crystal	space group	system	theory	remark	result	measured
La8PtUTa6O32	P1, triclinic	-	DFT (r2SCAN)	-	bulk modulus 135 GPa	-
Li6Rh4Pt8Ge3Si3	P4/mmm, tetragonal	-	r2SCAN+rVV10	-	net moment 0.00 μB/atom	-
silica sodalite (SiO2)	Im-3m, cubic	-	DFT (r2SCAN)	-	electronic permittivity by r2SCAN 1.83	SiO2 (amorphous): electronic permittivity 2.1
FeC3	Immm	-	DFT (r2SCAN)	-	energy of formation 0.19 eV/atom	-
CuCrO4	Cmcm, orthorhombic	-	r2SCAN+U+rVV10	-	density 4.28 g/cm³; energy above competing phases 20 meV/atom	-
CaTa2O6	Pbcn	-	hybrid DFT (HSE06)	-	energy of formation -3.10 eV/atom	-
La4Au9Ga24(11-1) surface	C2/m, monoclinic	-	DFT (PBEsol)	-	work function 4.44 eV	-
Ce3Ni3Sb4(110) surface	I-43d, cubic	-	r2SCAN+rVV10	on (110), N next to Ce and Ni, H to Ni	barrier to splitting adsorbed NH3 in the try's functional 0.89 eV	-
LiTa3Os4	I41/amd	-	DFT (r2SCAN)	-	energy of formation -0.37 eV/atom	-
Ba9Pd6O2	R3, rhombohedral	-	DFT (r2SCAN)	-	energy of formation -1.03 eV/atom	-
barium tetragermanate-type BaSi4O9	P321, trigonal	-	DFT (r2SCAN)	-	shear modulus 74 GPa; Young's modulus 186 GPa	-
ThMg2P2	P-3m1	-	DFT (r2SCAN)	-	bulk modulus 87 GPa	-
ScTaFe4(10-12) surface	P-6m2, hexagonal	-	DFT (r2SCAN)	-	surface energy 2.61 J/m2	-
kotoite (Mg3(BO3)2)	-	-	DFT (r2SCAN)	-	density 3.12 g/cm³; energy above competing phases -10 meV/atom; cohesive energy 6.01 eV/atom	density 3.04 g/cm³ (kotoite, given as specific gravity)
CsTi3O6	Immm, orthorhombic	-	DFT (r2SCAN)	-	density 4.19 g/cm³; energy above competing phases -10 meV/atom; cohesive energy 6.30 eV/atom; states at Fermi level 0.37 per eV per atom	-
CuGe2P3(001) surface	Cc, monoclinic	-	DFT (r2SCAN)	may be polar	surface energy 0.89 J/m2	-
Hf12Nb37Ge23	Pm, monoclinic	neutral Nb vacancy	DFT (r2SCAN)	-	change of the net moment by a vacancy 0.00 μB	-
Co2AlC(001) surface	P4/mmm, tetragonal	slab: large	BEEF-vdW, on RPBE's structures	-	adsorption energy of COOH by BEEF-vdW -0.72 eV; adsorption energy of HCOO by BEEF-vdW -0.20 eV; adsorption energy of COOH less that of HCOO by BEEF-vdW -0.52 eV	-
Cs2Zn2HfSeS4	C2/c	-	DFT (r2SCAN)	-	net moment 0.00 μB/atom	-
TaSbO4	Cc, monoclinic	-	DFT (r2SCAN)	-	volume 13.7 Å³/atom	TaSbO4 (Pnna): volume 13.37 Å³/atom (diffraction)
Co2AlSi	Fm-3m, cubic	-	DFT (r2SCAN)	-	bulk modulus 222 GPa	-
TlIn(BO3)2	R-3, rhombohedral	-	r2SCAN+rVV10	-	bulk modulus 162 GPa	-
BaSnS3(111) surface	Pnma, orthorhombic	-	r2SCAN+rVV10	-	surface energy 0.60 J/m2	-
Ba2HfZrN4	P4/nmm, tetragonal	-	DFT (r2SCAN)	-	energy of formation -1.55 eV/atom	-
HgZn15Ge15Sb32Po	P-4, tetragonal	-	HSEsol	-	volume 28.5 Å³/atom	-
CsPd2P4	I4/mmm, tetragonal	-	DFT (r2SCAN)	-	density 5.41 g/cm³; energy above competing phases 122 meV/atom; cohesive energy 3.64 eV/atom; states at Fermi level 0.45 per eV per atom	-
LiIr2Sn2Ge2	Cmce	-	DFT (r2SCAN)	-	energy of formation -0.25 eV/atom	-
PbBi2S4	P-6, hexagonal	-	hybrid DFT (HSE06)	-	calculated band gap 1.67 eV	-
ScInP2	P3m1, trigonal	-	r2SCAN+rVV10	-	shear modulus 31 GPa; Young's modulus 82 GPa	-
Sc3Hf4Co4Cu3Sn3Sb4	Imm2	-	DFT (r2SCAN)	-	shear modulus 78 GPa; Young's modulus 194 GPa	-
Ti2Os3Si	I4/mmm, tetragonal	interstitial H atom	DFT (r2SCAN)	-	binding energy of one added H atom -0.96 eV; volume that one added H atom takes up 2.5 Å³; change of the cell's net moment with one H atom added 0.00 μB	-
La4Ni3O10	Cmce	(171) surface	DFT (r2SCAN)	-	work function 4.98 eV	-